formula	symmetry	case	method	remark	result	experimental value
orthorhombic La₂AgAuIn₄	Amm2	-	WC	-	DOS near EF (about ±0.2 eV) 0.471 states/eV per atom	-
orthorhombic PdCoPt₄	Pmmm	-	WC	-	DOS near EF (about ±0.2 eV) 1.396 states/eV per atom; spin polarisation of the electronic states near the Fermi level -19.46 %; largest atomic spin magnetic moment 2.049 Bohr magnetons	-
YRuIn5	P4/mmm	-	rSCAN	-	DOS near EF (about ±0.2 eV) 0.383 states/eV per atom	-
tetragonal NiAu₃In	I4mm	+2% isotropic strain within the (100) plane	TASK	-	DOS near EF (about ±0.2 eV) 0.484 states/eV per atom	-
Heusler NbCo₂Al	Fm3̄m	uniaxial [001] strain of -1%	vdW-DF-cx	-	DOS near EF (about ±0.2 eV) 0.414 states/eV per atom; average vF 2.820 10⁵ m/s; spin polarisation of the electronic states near the Fermi level 31.64 %; largest atomic spin magnetic moment 0.991 Bohr magnetons	unstrained NbCo2Al (Fm-3m): ordered moment = 0.67 μB (for Co)
orthorhombic Mn₂CoPb₃	Cmmm	-	r²SCAN	-	DOS near EF (about ±0.2 eV) 0.484 states/eV per atom; spin polarisation of the electronic states near the Fermi level -11.46 %; largest atomic spin magnetic moment 3.858 Bohr magnetons	-
tetragonal CaScAl₆	P4/mmm	-3% isotropic strain within the (001) plane	OFR2	-	DOS near EF (about ±0.2 eV) 0.340 states/eV per atom	-
tetragonal Ti₂Cr₂N₃	I4/mmm	shear strain of +6.75% between the [110] and [001] directions	LDA	-	DOS near EF (about ±0.2 eV) 0.615 states/eV per atom	-
tetragonal BaCrS₂	P4/nmm	-1.5% isotropic strain within the (001) plane	GGA-PBEsol	-	DOS near EF (about ±0.2 eV) 0.169 states/eV per atom; spin polarisation of the electronic states near the Fermi level 35.53 %; largest atomic spin magnetic moment 3.310 Bohr magnetons; E_MCA (positive: easy axis, negative: easy plane) 0.064 meV atom⁻¹; Ku 0.459 MJ/m³; mL (most magnetic element) -0.021 Bohr magnetons	-
cubic TiAg	Pm3̄m	-	rev-vdW-DF2	-	DOS near EF (about ±0.2 eV) 1.009 states/eV per atom; average vF 2.828 10⁵ m/s; spin polarisation of the electronic states near the Fermi level -0.58 %; largest atomic spin magnetic moment 0.719 Bohr magnetons; ΔE (vs. P4/mmm phase) 67.53 meV atom⁻¹	-
YIr2Si2	P4/nmm	+2.4% uniaxial strain along [001], other dimensions held	r²SCAN	-	DOS near EF (about ±0.2 eV) 0.496 states/eV per atom; strain energy per atom 7.875 meV atom⁻¹; σ_uniaxial (tensile > 0) 6.357 GPa	-
Ta5Cr2	R-3m	+1.5% biaxial strain in the (0001) plane, other dimensions held	optB86b-vdW	-	DOS near EF (about ±0.2 eV) 1.090 states/eV per atom	-
TiFePtNi	P4mm	on the lattice of MnFePtNi	r²SCAN	-	DOS near EF (about ±0.2 eV) 0.982 states/eV per atom; average vF 2.887 10⁵ m/s; spin polarisation of the electronic states near the Fermi level -53.60 %; largest atomic spin magnetic moment 3.055 Bohr magnetons	-
hexagonal BaAg₂Sn₃	P6/mmm	-	GGA-PBEsol	-	DOS near EF (about ±0.2 eV) 0.413 states/eV per atom; G_VRH 15.19 GPa; E_Hill 41.75 GPa; C11 69.44 GPa; C12 41.11 GPa; C13 44.25 GPa	-
rhombohedral HfTi₃CrC₅	R3m	-	OFR2	doubtful: the average over energy may be far from the value at the Fermi level itself, and can even change the other way	DOS near EF (about ±0.2 eV) 0.328 states/eV per atom	-
tetragonal MnCo₂Ga₃	P4/mmm	-	GGA-PBEsol	-	DOS near EF (about ±0.2 eV) 0.429 states/eV per atom; spin polarisation of the electronic states near the Fermi level -6.25 %; G_VRH 78.81 GPa; E_Hill 205.7 GPa; C11 289.6 GPa; C12 107.3 GPa	-
trigonal Ti₂VSSe₅	P3m1	-	MS2	-	DOS near EF (about ±0.2 eV) 0.335 states/eV per atom; spin polarisation of the electronic states near the Fermi level 50.02 %; largest atomic spin magnetic moment 1.343 Bohr magnetons	-
orthorhombic LiPt₄Ni₂Pd₂	Imm2	-	GGA-PBEsol	-	DOS near EF (about ±0.2 eV) 1.282 states/eV per atom; spin polarisation of the electronic states near the Fermi level -18.77 %; largest atomic spin magnetic moment 0.502 Bohr magnetons	-
MoNi3Cu4	P-4m2	-	GGA-PBEsol	-	DOS near EF (about ±0.2 eV) 1.198 states/eV per atom; largest atomic spin magnetic moment 0.008 Bohr magnetons; G_VRH 56.52 GPa; E_Hill 155.2 GPa; C11 249.2 GPa; C12 164.0 GPa	-
hexagonal Nb₆FeBi₂	P6̄2m	-	HSEsol+SOC	-	DOS near EF (about ±0.2 eV) 0.584 states/eV per atom	-
rhombohedral Zr₂AuAl₃	R3̄m	-	r²SCAN	-	DOS near EF (about ±0.2 eV) 0.661 states/eV per atom	-
Au3Cu2	P-3m1	-	HSEsol	-	DOS near EF (about ±0.2 eV) 0.235 states/eV per atom	-
rhombohedral Hf₅Al₂N₃	R3̄m	uniaxial [112̄0] strain of -0.5%	GGA-PBEsol	-	DOS near EF (about ±0.2 eV) 0.341 states/eV per atom; strain energy per atom 0.365 meV atom⁻¹; σ_uniaxial (tensile > 0) -1.539 GPa	-
tetragonal LuNiGa₅	P4/mmm	+1.5% isotropic strain within the (001) plane	HSE12s	-	DOS near EF (about ±0.2 eV) 0.338 states/eV per atom; strain energy per atom 4.131 meV atom⁻¹; avg. in-plane stress (+ = tension) 2.612 GPa	-